hexagonal K2TlBi (P63/mmc, hexagonal) by GGA-PBE → volume 42 Å³ per atom
CdSiAs2 (P-4m2) by r²SCAN → volume 24 Å³ per atom
UTi6P (Pm-3) by r²SCAN → volume 16 Å³ per atom
tetragonal LaRhC2 (P41, tetragonal) by r²SCAN → volume 15 Å³ per atom
orthorhombic PSF3 (Pnma, orthorhombic) by r²SCAN+D3 → volume 19 Å³ per atom
trigonal TiVCP (P-3m1, trigonal) by r²SCAN → volume 12 Å³ per atom
orthorhombic Ba4La2Ni3O10 (Fmmm, orthorhombic) by r²SCAN+U → volume 16 Å³ per atom
tetragonal CaEu4Br4F6 (I4/mmm, tetragonal) by r²SCAN → volume 20 Å³ per atom
Rh3In2S2 (R-3m) by r²SCAN → volume 18 Å³ per atom
trigonal Ti6Hg2B (P-3m1, trigonal) by r²SCAN → volume 17 Å³ per atom
cubic CoAsS (P213, cubic) by GGA-PBE → volume 14 Å³ per atom [measured: CoAsS (Pca21): volume = 14.51 Å³/atom (diffraction)]
rhombohedral MgTiH4 (R-3m, rhombohedral) by r²SCAN → volume 8 Å³ per atom